PBEsol+D3(BJ) predicts that tetragonal AgAlSe$_{2}$ (P$\bar{4}$m2) (+1.5% equibiaxial strain in (001)) has a calculated bandgap of 0.68 eV. In the lab, unstrained AgAlSe2 (chalcopyrite, I-42d) shows a band gap of 2.55 eV.
DFT (LDA) predicts that pyrite-type MgSe$_{2}$ (Pa$\bar{3}$) (remark: without LO-TO splitting) has a highest-frequency Γ mode without LO–TO splitting of 268 1/cm.
vdW-DF3-opt1 predicts that tetragonal LaSc$_{2}$In$_{3}$ (P4/mmm) has an enthalpy of formation of -0.51 eV/atom.
DFT (LDA) predicts that rock-salt ScN (+4.5% strain along the [111] axis, no transverse cell relaxation) has a near-Fermi-level density of states (DOS, window half-width ≈ 0.2 eV) of 0.035 states/eV per atom, an E$_{strained}$ − E$_{unstrained}$ of 30.20 meV per atom and a σ$_{uniaxial}$ (tensile > 0) of 19.53 GPa.
DFT (LDA) predicts that hexagonal YScCSe (P6$_{3}$mc) has a near-Fermi-level density of states (DOS, window half-width ≈ 0.2 eV) of 0.097 states/eV per atom.
DFT-PBEsol gives monoclinic InGa$_{6}$As$_{4}$Sb$_{3}$ (Cm) an enthalpy of formation of -0.19 eV/atom.
DFT-r2SCAN predicts that Mg2Pd3Sb (P-3m1) (+1.2% biaxial strain in the (0001) plane) has a relative change in the (0001) interplanar spacing of -0.795 %.
MACE-MPA-0 (machine-learned potential) gives SrCuZn2In (Imm2) an average volume per atom of 21.9 Å3/atom.
DFT-r2SCAN gives zinc-blende AlN (-1.5% uniaxial strain parallel to [111]) an average volume per atom of 10.3 Å3/atom. In the lab, unstrained AlN (P63mc) shows a volume of 10.43 Å³/atom (diffraction).
DFT-PBEsol gives tetragonal CuY$_{2}$ScN (P4/mmm) (remark: without LO-TO splitting) a highest-frequency Γ mode without LO–TO splitting of 520 1/cm.
evGW@r2SCAN gives orthorhombic CdZn$_{3}$O$_{4}$ (Amm2) a calculated bandgap of 2.13 eV. Experiment gives CdZn3O4 (alloy, P63mc) a band gap of 2.46 eV (film, near-band-edge luminescence).
LDA+SOC gives trigonal Ta$_{3}$Mo$_{3}$Al$_{2}$C$_{4}$ (P$\bar{3}$m1) a near-Fermi-level density of states (DOS, window half-width ≈ 0.4 eV) of 0.481 states/eV per atom.